When zinc-blende ZnSe ((111) biaxial strain, ε = -2%) is calculated with RPBE, the mean atomic volume is 24.7 Å3/atom. In the lab, unstrained ZnSe (F-43m) shows a volume of 22.76 Å³/atom (diffraction).

We ran DFT (LDA) on KTaO$_{3}$ [Pm-3m, no. 221] (under an applied pressure of 5 GPa) and found that its calculated E$_{g}$^dir is 2.760 eV. As measured, KTaO3 (Pm-3m) at ambient pressure has a smallest direct gap of 4.15 eV (295 K, spectroscopic ellipsometry).